Computed values

| Crystal | Space group | System | Functional | Remark | Result | experimental value |
|---|---|---|---|---|---|---|
| half-Heusler ScAuSn | F-43m | - | rev-vdW-DF2 | - | cell volume per atom 22.9 A^3/atom | volume 22.04 Å³/atom (diffraction) |
| monoclinic Li2O6TaV | C2/m | - | LDA | - | ⟨dNN⟩ (V site, 6-fold coordination) 1.882 Å | - |
| trigonal Al10NbW | P312 | - | r²SCAN | doubtful | electronic DOS in a window of about ±0.4 eV centered on the Fermi energy 0.269 states/eV per atom | - |
| tetragonal C5Ta4W | I4/m | uniaxial [001] strain of +4.5% | PBEsol | - | electronic DOS in a window of about ±0.2 eV centered on the Fermi energy 0.371 states/eV per atom | - |